At the DFT (LDA) level, HgCdSTe (space group R3m, No. 160) ((101̄0)-plane biaxial strain: +1.5%, cell clamped out of plane) shows an energy relative to the unstrained cell of 4.670 meV/atom and a mean in-plane stress, positive in tension of 1.700 GPa.
At the DFT-PBEsol level, Al2TaNbS8 (space group C2) (-3% biaxial strain in the (001) plane) shows an energy relative to the unstrained cell of 6.281 meV/atom and a mean in-plane stress, positive in tension of -1.283 GPa.
According to WC, KLaCr₂O₆ (space group P4/mmm, No. 123) has a magnetic moment of 0.4 μB/atom.
At the rev-vdW-DF2 level, ZrWC2 (space group P-6m2) (+1.2% biaxial strain in the (0001) plane) shows a density of states within about 0.2 eV of the Fermi level of 0.654 states/eV per atom, a mean Fermi velocity of 2.990 10⁵ m/s, an energy relative to the unstrained cell of 6.095 meV/atom and a mean in-plane stress, positive in tension of 6.792 GPa.
At the PET-OMat-S (machine-learned potential) level, TiSiC₂ (space group P3m1, No. 156) (+1.5% (0001) biaxial strain) shows a volume of 12 Å³/atom.
At the PET-OMat-S (machine-learned potential) level, Ni₃Fe (space group R3̄m, No. 166) (-1.5% (0001) biaxial strain) shows a volume of 11 Å³/atom. In experiments on unstrained Ni3Fe (Pm-3m), the volume is 11.14 Å³/atom (diffraction).
According to hybrid DFT (HSE06), a 2D slab of CdNi₂Cl₆ (keeping the MnNi₂Cl₆ lattice) has an ionization potential of 8.1 eV.
According to DFT (LDA), ordered W₂Si₀.₅Ge₂.₅ (space group Imm2, No. 44) (remark: doubtful) has a density of states within about 0.2 eV of the Fermi level of 0.636 states/eV per atom.
According to PBEsol+D3(BJ), ordered Al₀.₇₅In₀.₂₅N (space group Pm3̄m, No. 221) (remark: doubtful) has a hole mass (harmonic mean over directions) of 0.392 m_e.
According to PET-OMat-S+D3(BJ) (machine-learned potential), WMoS₃Te (space group P3m1, No. 156) (under +0.75% shear between [11̄00] and [0001]) has an energy relative to the unstrained cell of 0.059 meV/atom and a shear stress of 0.125 GPa.
At the DFT (LDA) level, Sc2S2Se (space group I-4m2) (at 3 GPa) shows a change in volume of -3.733 %.
At the DFT-PBEsol level, InGa2Sb3 (space group Cmc21) shows a formation energy of -0.1 eV/atom.
According to WC, ScY₂N₃ (space group P3̄m1, No. 164) has a theoretical band gap of 0.0 eV.
At the GW (G₀W₀@PBE) level, K2PtCl6-type Rb₂TiCl₆ (keeping the K₂TiCl₆ lattice) shows a theoretical band gap of 4.7 eV.
According to GW (G₀W₀@PBEsol), SrC2-II (space group C2/c) has a theoretical smallest direct gap of 4.339 eV.
According to PET-MAD-S 1.6 (machine-learned potential), SnGeO4 (space group Cmmm) (+2% uniaxial strain along [001]) has an energy relative to the unstrained cell of 4.449 meV/atom and a uniaxial stress, positive in tension of 6.561 GPa.
According to hybrid DFT (HSE06), ordered In₁.₅Ga₀.₅O₃ (space group R3, No. 146) has a theoretical band gap of 3.1 eV.
According to DFT-PBEsol, zinc-blende AlP (space group F4̄3m, No. 216) has a volume of 20 Å³/atom.
At the PET-OMat-S (machine-learned potential) level, DyCeFe₂Si₂ (space group P4mm, No. 99) shows a shear modulus (Hill average) of 46.00 GPa, a Young's modulus (Hill average) of 118.1 GPa, an elastic constant C11 of 188.6 GPa, an elastic constant C12 of 68.42 GPa, an elastic constant C13 of 54.71 GPa and an elastic constant C33 of 114.6 GPa.
According to TPSS, a 2D slab of MgZnPI (remark: doubtful) has an ionization potential of 3.1 eV.
According to SCAN, LiBe₂Ge₂ (space group P4/nmm, No. 129) (remark: doubtful: it includes the strain energy of another functional's geometry) has a formation energy of 0.0 eV/atom.
At the DFT-PBEsol level, Cd₃Se₃O₁₀ (space group P2₁, No. 4) (-3% (010) biaxial strain) shows an energy relative to the unstrained cell of 8.099 meV/atom and a mean in-plane stress, positive in tension of -2.907 GPa.
At the revTPSS level, TiSi₃O₈ (space group C2/m, No. 12) shows a formation energy of -2.7 eV/atom.
At the LAK level, Fe₂Co₃Ag₃ (space group P4mm, No. 99) (remark: doubtful) shows a spin polarisation near the Fermi level of -67.01 %.
According to PBE0, CuPt-ordered InP₀.₅As₀.₅ (-0.5% uniaxial strain parallel to [0001]) has a theoretical band gap of 1.3 eV.
At the HSE06@PBE level, Cs₂ZrBr₃I₃ (space group R3m, No. 160) (+2% (0001) biaxial strain) shows a theoretical smallest direct gap of 3.374 eV.
At the SevenNet-l3i5 (machine-learned potential) level, Ce₂ScLuO₆ (space group P3m1, No. 156) (remark: without LO-TO splitting) shows a highest zone-center phonon of 488 cm-1.
At the PET-OMAD-S+D3(BJ) (machine-learned potential) level, Ga2PBr (space group R3m) shows a shear modulus (Hill average) of 16.76 GPa, a Young's modulus (Hill average) of 42.57 GPa, an elastic constant C11 of 80.01 GPa, an elastic constant C12 of 23.16 GPa, an elastic constant C13 of 10.22 GPa and an elastic constant C33 of 44.96 GPa.
At the EAM (force field) level, FeCo2Pt (space group C2/m) (remark: without LO-TO splitting) shows a highest zone-center phonon of 313 cm-1.
At the DFT (LDA) level, beta-LiAsSe₂ shows a hole mass (harmonic mean over directions) of 0.823 m_e.
According to PET-OMAD-S (machine-learned potential), Ag3Zn3Sn2 (space group Pmm2) (remark: without LO-TO splitting) has a highest zone-center phonon of 188 cm-1.
At the SCAN level, galena (PbS) (space group Fm3̄m, No. 225) (+3.6% uniaxial strain parallel to [111]) shows a volume of 27 Å³/atom. When unstrained PbS (Fm-3m) is measured, the volume is 25.91 Å³/atom (150 K, diffraction).